Q: What does HSE06+D3(BJ) give for NiTe2 [R-3m]?
A: The calculated bandgap energy is 0.00 eV.
As measured, NiTe2 (P-3m1) has a band gap of 0 eV (a metal, no gap).

Q: What does HSEsol give for HfO8W2 [No. 164]?
A: The calculated bandgap energy is 5.01 eV.

Q: What does PBEsol give for CoCr [No. 123]?
A: The calculated bandgap energy is 0.00 eV.

Task: estimate the r²SCAN+SOC result for W2Ru5 [R-3m] (+2.4% biaxial strain in the (0001) plane, other dimensions held).
Answer: calculated bandgap energy 0.00 eV

Task: estimate the HSE03 result for ordered Mg0.8Zn0.2S [No. 160].
Answer: calculated bandgap energy 3.65 eV

Task: estimate the DD-RSH-CAM result for SSeSnZn [No. 156] (biaxially strained by +3% in the (0001) plane).
Answer: calculated bandgap energy 1.30 eV

Task: estimate the r²SCAN result for CuNi2Sn [No. 40] (pressure: 4 GPa).
Answer: calculated bandgap energy 0.00 eV

Q: What does r²SCAN give for C2CdTlZr4 [No. 187]?
A: The calculated bandgap energy is 0.00 eV.

Task: estimate the revM06 result for F5GaMg [No. 15].
Answer: calculated bandgap energy 10.21 eV

Task: estimate the PBE0 result for CO2 [P42/mnm].
Answer: calculated bandgap energy 10.37 eV

Q: What does rSCAN give for CrFeIr2 [Pmmm]?
A: The calculated bandgap energy is 0.00 eV.

Q: What does HSE06 give for CaB2S4 [Cccm]?
A: The calculated bandgap energy is 3.28 eV.